We ran PBE0 on calcium peroxide (CaO₂) in #139 and found that its calculated minimum vertical band gap is 5.794 eV.
When wurtzite indium arsenide is calculated with r2SCANh, the calculated minimum vertical band gap is 0.365 eV. In experiments on InAs (wurtzite, P63mc), the band gap is 0.44 eV (nanostructure, 300 K, polarized photocurrent spectroscopy).
When NaSr₂AsI₂ in #187 is calculated with DFT (PBE), the calculated minimum vertical band gap is 0.898 eV.
When Hf₂Si₃C₅ in #156 (+2% isotropic strain within the (11-20) plane) is calculated with DFT (PBEsol), the calculated minimum vertical band gap is 1.117 eV.